Compound; Space group; Case; measured; Theory; Computed smallest valence-to-conduction band gap at the same k-point [eV]
CsAgF2; R-3m; -; -; PBE0; 4.694
K2TaNbO6; P4/mmm; -0.5% (110) biaxial strain; -; HSE06@PBE; 3.870
Ge3Si3N8; P-6; -; -; HSE03; 4.552
GeMgSeTe; P-6m2; -; -; DFT (LDA); 0.852
Sc2InGaO6; Cm; -; -; HSEsol; 4.405
wurtzite silicon carbide; -; under uniaxial strain of -0.5% in the [0001] direction; unstrained SiC (cubic, F-43m): smallest direct gap = 6.0 eV (300 K); GFN1-xTB (tight binding); 4.256
O3-NaRhO2; R-3m; +3% biaxial strain in the (0001) plane; unstrained NaRhO2 (R-3m): band gap = 1.8 eV (298 K, UV-vis diffuse reflectance); GW (G0W0@PBE); 2.605
MgCdSTe; R3m; +1% (11-20) biaxial strain; -; GLLB-SC; 1.874
Tl4O3; -; sheet, -1% biaxial strain in its plane; -; HSE06@PBE; 2.143
Al2AsSb; P-4m2; -; -; HSE06@PBE; 1.314
ZrSiC2; R3m; -; -; GW (G0W0@PBE); 1.405
ScAl3N4; Pm-3m; under uniaxial strain of +3% in the [110] direction; -; GW (G0W0@PBE); 3.277
Zn6SeTe5; P3m1; -2% uniaxial strain along [1-100]; -; DFT (PBE); 0.700
BaSrZr2O6; Amm2; +0.5% (001) biaxial strain; -; DFT (PBEsol); 3.461
Ga2O3; Pbcn; -; Ga2O3 (β, monoclinic, C2/m): smallest direct gap = 4.76 eV; HSE06@PBE; 4.283
Sb8Te3Se9; Pm; +0.5% uniaxial strain along [010]; -; hybrid DFT (HSE06); 0.909
2H-tungsten diselenide; P63/mmc; +1% (0001) biaxial strain; unstrained WSe2 (P63/mmc): smallest direct gap = 1.69 eV (0 K, reflectance of the A exciton); DFT (PBE); 1.439
tantalum pentoxide; Cmmm; -; Ta2O5 (Amm2): band gap = 4.0 eV (powder, diffuse reflectance); DFT (r2SCAN); 3.231
LaLuAl2O6; I-42m; +2% (001) biaxial strain; -; PBEsol0; 6.210
InGaO3; R-3; +1.6% (0001) biaxial strain; unstrained InGaO3 (β-Ga2O3 type, C2/m): band gap = 3.3 eV (approximate); GLLB-SC; 3.642
TaVO5; Pm; on the lattice of TaNbO5; -; DFT (r2SCAN); 1.175
Ga2InAl2N5; R3m; -2% biaxial strain in the (0001) plane; -; DFT (PBE); 2.141
GaAlB2N4; Cm; -; -; HSE06@PBE; 5.409
CaLa2TiO6; R-3; -; -; hybrid DFT (HSE06); 4.929
In2GaAlO6; P-6m2; -4.5% biaxial strain in (0001), no Poisson relaxation; -; HSE06@PBE; 4.270
β-NaS; P63/mmc; -0.5% biaxial strain in the (0001) plane; -; GW (G0W0@PBE); 2.929
BeCdNBr; P3m1; at 5 GPa; -; DFT (r2SCAN); 1.017
HfSnS4; P-3m1; under uniaxial strain of -1% in the [11-20] direction; -; HSE06@PBE; 2.474
BaCdC2O6; R-3m; cell parameters taken from BaMgC2O6; -; PBEsol+D3(BJ); 3.259
TiSn2S3Se3; P3m1; -; -; DFT (r2SCAN); 0.545
In2AlP2As; Imm2; -; -; HSE06@PBE; 1.819
sodium peroxide; P-62m; -; -; DFT (PBE); 2.259